Calculated properties

With PET-MAD-S 1.6 (machine-learned potential), we obtain for Ti3IrSi4 [Pm] (-1.5% axial strain in the [100] direction) an atomic volume of 14.3 Å3/atom. With PET-OMAD-S (machine-learned potential), we obtain for Cu6InSn [P4/mmm] an atomic volume of 13.7 Å3/atom. Calculations on TiSn2S5Se [P3m1] (+0.75% axial strain in the [0001] direction) with rev-vdW-DF2 yield an atomic volume of 22.3 Å3/atom. With Stillinger-Weber (force field), we obtain for ordered Cd0.5Hg0.5Se [P3m1] ((0001) in-plane biaxial strain of -0.5%) an atomic volume of 27.7 Å3/atom. With PET-MAD-S 1.6 (machine-learned potential), we obtain for zinc-blende AlAs [F-43m] (+4.5% uniaxial strain along [001]) an atomic volume of 23.3 Å3/atom. As measured, unstrained AlAs (F-43m) has a volume of 22.67 Å³/atom (diffraction). Calculations on PtNiGa2 [P4/mmm] with PET-OMat-S (machine-learned potential) yield an atomic volume of 13.9 Å3/atom. Calculations on alpha-Li3Sb (P = 4.5 GPa) with r2SCAN yield an atomic volume of 17.6 Å3/atom. In the lab, Li3Sb (P63/mmc) at ambient pressure shows a volume of 19.88 Å³/atom (diffraction). With PBEsol, we obtain for YSc3Al3N7 [R3m] ((0001) in-plane biaxial strain of +1.2%) an atomic volume of 10.6 Å3/atom. Calculations on NiAgCu2 [R3m] (+2% axial strain in the [0001] direction) with MACE-MPA-0 (machine-learned potential) yield an atomic volume of 13.5 Å3/atom. With r2SCAN, we obtain for AlMo [Cmmm] an atomic volume of 15.6 Å3/atom. With PBEsol, we obtain for TaNb3C4 [Pmmm] an atomic volume of 11.0 Å3/atom. With PET-OMAD-S (machine-learned potential), we obtain for MoZrN2 [P-6m2] an atomic volume of 10.7 Å3/atom. Calculations on AgBiV4O12 [P-1] (at 5 GPa) with r2SCAN yield an atomic volume of 11.7 Å3/atom. Calculations on GaAl2N3 [P3m1] with PBE yield an atomic volume of 11.0 Å3/atom. Calculations on γ-TiH [P42/mmc] with rev-vdW-DF2 yield an atomic volume of 9.9 Å3/atom. With GFN1-xTB (tight binding), we obtain for rock-salt TiN [Fm-3m] (-1.5% biaxial strain in the (001) plane) an atomic volume of 9.0 Å3/atom. When unstrained TiN (Fm-3m) is measured, the volume is 9.49 Å³/atom (diffraction). Calculations on CdZnSSe [R3m] (-1% biaxial strain in the (0001) plane) with PBEsol yield an atomic volume of 23.1 Å3/atom. With PBE, we obtain for In2GaNAs2 [P3m1] (at 3 GPa) an atomic volume of 22.3 Å3/atom. With Stillinger-Weber (force field), we obtain for ordered HgS0.5Se0.25Te0.25 [P3m1] (P3m1 chemical order, 30% hetero-pairs) an atomic volume of 27.7 Å3/atom. With MACE-MPA-0 (machine-learned potential), we obtain for Mn2GaB [Pmn21] an atomic volume of 11.3 Å3/atom. With MACE-MPA-0 (machine-learned potential), we obtain for Hf4TiCN4 [R3m] ((0001) in-plane biaxial strain of -3%) an atomic volume of 11.0 Å3/atom. With AM05, we obtain for Ta3AlC2 MAX phase an atomic volume of 13.0 Å3/atom. In the lab, Ta3AlC2 (P63/mmc) shows a volume of 13.32 Å³/atom (293 K, diffraction). Calculations on CoAgCu4 [Cm] with PBE yield an atomic volume of 12.9 Å3/atom. With MACE-MPA-0 (machine-learned potential), we obtain for ilmenite-type ZnTiO3 ((11-20) in-plane biaxial strain of +2.4%) an atomic volume of 11.0 Å3/atom.